Computed values

## vacancy-ordered double perovskite Cs2HfBr6 in Fm-3m, started as Fm-3m
r2SCAN+D3(BJ) results
lowest optical phonon frequency at Γ (imaginary shown as negative): 35.63 cm^-1
average ε$_{∞}$: 3.259
n$_{∞}$ (orientational average): 1.805
linear birefringence (e-ray index minus o-ray index): 0.000

## PbHg2MgTeS3 in P1
DFT (PBEsol) results
ΔH$_{f}$: -0.46 eV atom⁻¹

## Al$_{3}$B$_{2}$As$_{5}$ in R3m
r2SCAN meta-GGA results
calculated bandgap: 0.75 eV

## InAl3AsSb3 in Amm2
HISS+SOC results
calculated smallest direct gap: 1.082 eV

## lithium aluminum selenide in R-3m
LC-ωPBE results
calculated bandgap: 7.10 eV
measured: LiAlSe2 (Pna21): band gap 3.6 eV (powder, optical band gap)

## tetragonal Heusler FeRh$_{2}$Sn
r2SCAN meta-GGA results
magnetic moment: 1.03 μB/atom
measured: saturation moment per atom 0.925 μB (tetragonally distorted Heusler, 4.2 K)

## Cd$_{2}$ZnS$_{2}$Te in Imm2
r2SCAN meta-GGA results
ΔH$_{f}$: -0.72 eV atom⁻¹

## Mn2Fe2PdPt in P2/m
DFT (PBEsol) results
remark: not the ground state
magnetic moment: 2.08 μB/atom

## Al$_{6}$WO$_{12}$ in R$\bar{3}$
AM05 results
remark: doubtful
effective mass of electrons: 5.99 m_0

## In4GeO8 in C2/m
DFT-LDA results
remark: doubtful
direction-averaged hole mass m$_{h}$ (harmonic mean): 4.325 m_0

## KAgTe in P4/nmm
PET-OMAD-S (machine-learned potential) results
lowest optical phonon frequency at Γ (imaginary shown as negative): 24.98 cm^-1

## nickel monosilicide (NiSi) in Pmmn, +3.38% shear strain between [001] and [010]
r2SCAN meta-GGA results
lowest optical phonon frequency at Γ (imaginary shown as negative): 186.9 cm^-1